ordered Ga0.75Al0.25As (space group Pmm2, no. 25) / r²SCAN / cell parameter a 4.011 Å / lattice constant b 8.022 Å / unit-cell edge length c 5.671 Å
La2MoO6 (space group I41/acd, no. 142), substitutional selenium impurity at the oxygen site (4-fold site), sublattice concentration 1/24 / r²SCAN / cell parameter a 5.915 Å / unit-cell edge length c 32.85 Å / average bond length at the dopant site (4 nearest neighbors) 2.884 Å / lattice volume change on a per-atom basis 6.122 %
ordered PtSe1.6Te0.4 (space group P3m1, no. 156), substitutional arsenic impurity at the selenium site (site 5 of 8), sublattice concentration 1/24 / r²SCAN+D3(BJ) / cell parameter a 3.804 Å / unit-cell edge length c 25.68 Å / average bond length at the dopant site (3 nearest neighbors) 2.506 Å / lattice volume change on a per-atom basis -0.755 %
Ag2InSe2S (space group Cc) / r²SCAN / cell parameter a 7.247 Å / lattice constant b 12.66 Å / unit-cell edge length c 7.180 Å / density ρ 5.521 g cm⁻³ / avg. NN distance rNN 2.512 Å / angle between the a and c axes of the conventional cell 108.1 deg
TaRu5Al4 (space group P4/mmm, no. 123), substitutional copper impurity at the ruthenium site (next to 4 Al, 6 Ru and 4 Ta), sublattice concentration 1/20 / r²SCAN / cell parameter a 3.039 Å / unit-cell edge length c 14.97 Å / average bond length at the dopant site (14 nearest neighbors) 2.836 Å / lattice volume change on a per-atom basis -0.105 %
B4PAs2Sb (space group Cm, no. 8) / r²SCAN / cell parameter a 11.32 Å / lattice constant b 3.417 Å / unit-cell edge length c 5.942 Å / density ρ 5.072 g cm⁻³ / avg. NN distance rNN 2.040 Å / angle between the a and c axes of the conventional cell 99.90 deg
CdHg3ZnTe5 (space group Cm, no. 8) / r²SCAN / cell parameter a 7.935 Å / lattice constant b 4.582 Å / unit-cell edge length c 18.92 Å
H2V2O5 (space group C2/m, no. 12) / r²SCAN / cell parameter a 11.99 Å / lattice constant b 2.872 Å / unit-cell edge length c 4.860 Å / density ρ 3.663 g cm⁻³ / avg. NN distance rNN 1.387 Å / angle between the a and c axes of the conventional cell 94.87 deg [lab value: H2V2O5 (C2/m): a = 12.208, b = 2.997, c = 4.84 Å (nanostructure, powder X-ray diffraction, on the paper's own axes)]
Ba2CaF6 (space group Immm, no. 71), substitutional cesium impurity at the barium site, sublattice concentration 1/8 / r²SCAN / cell parameter a 4.264 Å / lattice constant b 6.025 Å / unit-cell edge length c 12.51 Å / average bond length at the dopant site (8 nearest neighbors) 2.865 Å / lattice volume change on a per-atom basis 1.794 %
RbCl (space group R3m, no. 160), substitutional strontium impurity at the rubidium site (site 1 of 2), sublattice concentration 1/14 / r²SCAN / cell parameter a 4.604 Å / unit-cell edge length c 23.94 Å / average bond length at the dopant site (6 nearest neighbors) 2.939 Å / lattice volume change on a per-atom basis 1.450 %
AlVO4 (space group F-43m) / r²SCAN / cell parameter a 7.950 Å
Ga7AlN6As2 (space group P3m1, no. 156), substitutional zinc impurity at the gallium site (site 4 of 7), sublattice concentration 1/21 / r²SCAN / cell parameter a 3.328 Å / unit-cell edge length c 22.57 Å / ⟨dNN⟩ at the dopant site 1.933 Å / lattice volume change on a per-atom basis -0.819 %
Cd6S4SeTe (space group P3m1, no. 156), substitutional gallium impurity at the cadmium site (site 5 of 6), sublattice concentration 1/18 / r²SCAN / cell parameter a 4.275 Å / unit-cell edge length c 20.80 Å / lattice volume change on a per-atom basis -0.322 %
RbMnAs (space group P4/nmm) / GGA-PBEsol (remark: doubtful: this method may have relaxed the cell to another structure than the given one) / cell parameter a 4.059 Å / unit-cell edge length c 11.34 Å [lab value: a = 4.4 Å (powder, 10.6 K, neutron diffraction)]
TiO2-II (space group Pbcn, no. 60), substitutional scandium impurity at the titanium site, sublattice concentration 1/16 / GGA-PBEsol / cell parameter a 4.552 Å / lattice constant b 5.511 Å / unit-cell edge length c 4.911 Å / average bond length at the dopant site (6 nearest neighbors) 2.074 Å / lattice volume change on a per-atom basis 1.276 %
CrVO4-type TlPO4, substitutional indium impurity at the thallium site, sublattice concentration 1/6 / r²SCAN / cell parameter a 5.424 Å / lattice constant b 8.093 Å / unit-cell edge length c 7.092 Å / average bond length at the dopant site (6 nearest neighbors) 2.169 Å / lattice volume change on a per-atom basis -1.162 %
Cu2HgSiS4 (space group Pmn21, no. 31), substitutional germanium impurity at the mercury site, sublattice concentration 1/4 / r²SCAN / cell parameter a 7.761 Å / lattice constant b 6.374 Å / unit-cell edge length c 6.223 Å / average bond length at the dopant site (4 nearest neighbors) 2.600 Å / lattice volume change on a per-atom basis 0.128 %
Y4Pd2Ag (space group R-3m, no. 166), substitutional cadmium impurity at the palladium site, sublattice concentration 1/8 / r²SCAN / cell parameter a 5.002 Å / unit-cell edge length c 24.24 Å / average bond length at the dopant site (8 nearest neighbors) 3.187 Å / lattice volume change on a per-atom basis 1.585 %
PtSeTe (space group P-3m1, no. 164), substitutional bismuth impurity at the tellurium site, x_Bi = 25% / r²SCAN+D3(BJ) / cell parameter a 3.910 Å / unit-cell edge length c 10.34 Å / average bond length at the dopant site (3 nearest neighbors) 2.717 Å / lattice volume change on a per-atom basis 0.030 %
ordered Sc0.75Ga0.25N (space group Pmmm, no. 47), substitutional silicon impurity at the nitrogen site (site 4 of 5), x_Si = 3.12% / r²SCAN / cell parameter a 3.215 Å / lattice constant b 4.477 Å / unit-cell edge length c 12.72 Å / average bond length at the dopant site (6 nearest neighbors) 2.464 Å / lattice volume change on a per-atom basis 4.535 %
Ta3WMo8 (space group P1, no. 1), substitutional titanium impurity at the molybdenum site (site 1 of 8), sublattice concentration 1/16 / r²SCAN / cell parameter a 5.291 Å / lattice constant b 6.372 Å / unit-cell edge length c 6.935 Å / average bond length at the dopant site (8 nearest neighbors) 2.775 Å / lattice volume change on a per-atom basis -0.023 %
In3Au4Sb3Bi2 (space group Cm), Sn substituting for Bi (next to 4 Au and 6 Sb), 1 in 6 / GGA-PBEsol / cell parameter a 8.084 Å / lattice constant b 4.654 Å / unit-cell edge length c 16.41 Å / average bond length at the dopant site (10 nearest neighbors) 3.221 Å / lattice volume change on a per-atom basis -0.631 %
Y2SSeH2 (space group P-3m1, no. 164) / HSE06 / cell parameter a 3.793 Å / unit-cell edge length c 7.598 Å
Mg2WMoO6 (space group R3, no. 146), substitutional chlorine impurity at the oxygen site (site 2 of 2), sublattice concentration 1/24 / r²SCAN / cell parameter a 5.240 Å / unit-cell edge length c 14.06 Å / average bond length at the dopant site (4 nearest neighbors) 2.457 Å / lattice volume change on a per-atom basis 1.861 %